U2Ni21B6 (Fm-3m): calculated and measured properties

### Volume
| source | value | notes |
|---|---|---|
| measured | 10.40 Å³/atom | diffraction |
| r²SCAN | 10.12 Å³/atom | calculated |